Computed values

hexagonal Ni₂B in P6₃/mmc; PBEsol; bulk elastic modulus 229 GPa; vs experiment: Ni2B (I4/mcm): bulk modulus = 236.8 GPa (powder, high-pressure X-ray diffraction)
rhombohedral ordered Cd₀.₂₅Hg₀.₇₅Te in R3m, at 2 GPa; PBEsol (remark: without LO-TO splitting); highest optical phonon frequency at Γ 158 cm^-1
BaAg2Se2 in I41/amd; r2SCAN (remark: without LO-TO splitting); highest optical phonon frequency at Γ 240 cm^-1
L12 TiCo₃ in Pm3̄m, +1.5% biaxial strain in the (001) plane, other dimensions held; r2SCAN (remark: doubtful); average distance from each atom to its closest neighbor 2.555 Å; smallest first-neighbour distance of titanium 2.555 Å; largest Ti–ligand distance in the first coordination shell 2.574 Å
CuAu-ordered GaAlAs2 in P-4m2; HSE06; theoretical smallest direct gap 1.938 eV
BaScTe3 in C2/m; PET-OMat-S (machine-learned potential) (remark: doubtful: it relaxed to a cell whose proportions differ from the given one's by over 8%); formation energy from the elements -1.26 eV per atom
TiWSSe3 in P3m1; TM (remark: doubtful: it includes the strain energy of another functional's geometry); formation energy from the elements -0.88 eV per atom
hexagonal CaHSCl in P6₃mc; r2SCAN; density 1.884 g/cm^3; average distance from each atom to its closest neighbor 2.072 Å; a-axis lattice constant 4.240 Å; c-axis lattice parameter 12.29 Å; mean distance d_avg of the 6 nearest atoms from the Ca site 2.807 Å
rhombohedral VFe₄AlSi₂ in R3̄m; LDA (remark: doubtful: it includes the strain energy of another functional's geometry); formation energy from the elements -0.70 eV per atom
cubic BeSe₂ in Pa3̄; N12 (remark: without LO-TO splitting); highest optical phonon frequency at Γ 353 cm^-1
rhombohedral Na₂Li₂SrP₂ in R3̄m; HSE06; formation energy from the elements -0.76 eV per atom
rhombohedral FrRb₂Ag₃Bi₂ in R3̄m; MS0; formation energy from the elements -0.30 eV per atom